First-principles data

As$_{5}$Ga$_{3}$In$_{4}$Sb$_{2}$ in #160
functional: PET-OMAD-S (machine-learned potential)
bulk modulus: 53 GPa

AgBr$_{4}$CoCu in #82, +3% uniaxial strain along [110]
functional: PBEsol
remark: without LO-TO splitting
highest Γ-point phonon frequency: 241 1/cm

NiPd$_{5}$ in #123
functional: AM05
average volume per atom: 14 A^3/atom

AgPdCuSn in I-4m2
functional: HSE06
remark: without LO-TO splitting
highest Γ-point phonon frequency: 171 1/cm

GaAl3N2As2 in Cmm2
functional: r2SCAN
density of states within about 0.2 eV of the Fermi energy: 0.131 states/eV per atom

Ag$_{3}$Ir$_{2}$ in #166
functional: r2SCAN
remark: without LO-TO splitting
highest Γ-point phonon frequency: 181 1/cm

Cd$_{2}$MgSe$_{6}$Zn$_{3}$ in #156
functional: r2SCAN
enthalpy of formation: -0.9 eV per atom

SrHfF6 in Fm-3m
functional: LDA
electron effective mass: 0.65 m_e

Cr3Si-type PtV$_{3}$, +1.5% uniaxial strain along [110]
functional: CHGNet 0.3.0 (machine-learned potential)
average volume per atom: 14 A^3/atom
measured: unstrained PtV3 (Pm-3n): volume = 13.89 Å³/atom (diffraction)

Ca2H3Br in P-3m1
functional: PET-OMat-S (machine-learned potential)
enthalpy of formation: -1.0 eV per atom

In$_{3}$P$_{2}$Sb in #156, on the lattice of In3P2As
functional: B3PW91
calculated bandgap energy: 0.5 eV

GeMg$_{3}$Zr$_{2}$ in #25
functional: r2SCAN
remark: without LO-TO splitting
highest Γ-point phonon frequency: 363 1/cm

CoCu2Sn2 in P-6m2
functional: PBEsol
elastic stiffness constant C$_{33}$: 270.4 GPa
elastic stiffness constant C$_{44}$: 52.89 GPa
VRH Poisson's ratio: 0.300
longitudinal wave velocity of the polycrystalline aggregate: 4.840 km s⁻¹
polycrystalline transverse sound velocity: 2.586 km s⁻¹
θ$_{D}$^el: 342.6 K

AgGeP$_{3}$Si in #1
functional: optB86b-vdW
density of states within about 0.4 eV of the Fermi energy: 0.139 states/eV per atom

C$_{2}$GaNiV$_{4}$ in #187
functional: MACE-MPA-0 (machine-learned potential)
lowest zone-center optical phonon frequency (negative if imaginary): 63.46 1/cm

Pd$_{2}$Rb$_{4}$SSe$_{3}$ in #8
functional: HSE06
remark: doubtful
electron effective mass: 0.61 m_e

Cl$_{2}$F$_{2}$V in #13, at 3 GPa
functional: r²SCAN+D3(BJ)
net spin moment: 0.2 Bohr magnetons per atom

Ag$_{2}$KSSbSe$_{3}$ in #8
functional: PBEsol
average volume per atom: 27 A^3/atom

AsIn$_{3}$NSb in #156
functional: MACE-MPA-0 (machine-learned potential)
bulk modulus: 53 GPa

CoCuIn3 in P3m1, +1% biaxial strain in the (11-20) plane
functional: r2SCAN
density of states within about 0.2 eV of the Fermi energy: 0.356 states/eV per atom
Drude ħω_p (rms average over x, y and z): 4.240 eV
ρ × λ (directional average): 17.44 10⁻¹⁶ Ω m²
E$_{strained}$ − E$_{unstrained}$: 1.977 meV per atom
avg. in-plane stress (+ = tension): 1.722 GPa

CrGaRu$_{2}$ in #225
functional: PBEsol
average volume per atom: 13 A^3/atom

Al$_{2}$As$_{2}$GaP in #119, +2% uniaxial strain along [001], other dimensions held
functional: vdW-DF3-opt1
E$_{strained}$ − E$_{unstrained}$: 3.071 meV per atom
axial stress under uniaxial loading (tensile positive): 2.224 GPa

AlB$_{3}$P$_{2}$Sb$_{2}$ in #35, at 12 GPa
functional: PBEsol
density of states within about 0.2 eV of the Fermi energy: 0.110 states/eV per atom

GaAl3AsP3 in P3m1
functional: optB88-vdW
calculated bandgap energy: 1.4 eV